DFT results

Task: estimate the r2SCAN0 result for Cd2HgZn2S5 (space group R3m).
Answer: theoretical max. energy gap near EF 2.428 eV and theoretical gap between the highest occupied and lowest unoccupied levels 2.428 eV

Task: estimate the SCAN result for a sheet of Ge4Te3S.
Answer: VBM depth below vacuum 4.5 eV

Q: What does DFT (r2SCAN) give for TiNbGe4(110) surface (space group F222) (film thickness 8.6 Å)?
A: The WF is 4.1 eV.

Task: estimate the DFT (LDA) result for Cs2HgO2(110) surface (space group I4/mmm) (film thickness 9.6 Å).
Answer: EA 1.9 eV

Q: What does PW91 give for InGaAl2O6 (space group R3)?
A: The theoretical max. energy gap near EF is 2.931 eV and the theoretical gap between the highest occupied and lowest unoccupied levels is 2.931 eV.

Q: What does DFT-PBEsol give for Fe3CoNi4 (space group Pm)?
A: The magnetic moment is 1.4 μ_B/atom.

Task: estimate the DFT-PBEsol result for a neutral Ge vacancy (site 1 of 2) in ordered Ge0.2Si0.8 (space group Cm) (Ge-rich limit, 30-atom supercell).
Answer: formation energy 3.3 eV

Task: estimate the DFT (LDA) result for ordered Sn0.25Ge0.75(10-10) surface (space group P-3m1) (H-terminated 3.6 Å slab).
Answer: VBM depth below vacuum 4.5 eV

Q: What does SevenNet-l3i5 (machine-learned potential) give for AlIn2Ga2Sb5 (space group P1)?
A: The formation energy from the elements is -0.1 eV atom⁻¹.

Q: What does DFT-PBE give for PbSnSe2 (space group R-3m)?
A: The mean atomic volume is 29 A^3/atom.

Q: What does DFT-PBE give for a two-dimensional structure of TaSnSe2S2?
A: The WF is 5.3 eV.

Task: estimate the DFT-PBE result for a neutral Pb vacancy in PbSiGe2 (space group Pmn21) (supercell of 32 atoms).
Answer: density of states within about 0.4 eV of the Fermi energy 0.282 states/eV per atom

Task: estimate the PET-MAD-S 1.6 (machine-learned potential) result for ordered In0.8Ga0.2Sb (space group Cm).
Answer: incompressibility 44 GPa

Task: estimate the DFT (LDA) result for Li4BaNaSi2 (space group Pmm2) (remark: doubtful).
Answer: density of states within about 0.4 eV of the Fermi energy 0.419 states/eV per atom

Task: estimate the DFT-PBE result for HfVSe4 (space group P2/m).
Answer: theoretical band gap 0.0 eV

Experimentally, LiGaSi (F-43m) has a volume of 18.83 Å³/atom (diffraction).
Q: What does optB86b-vdW give for LiGaSi (space group F-43m)?
A: The mean atomic volume is 17 A^3/atom.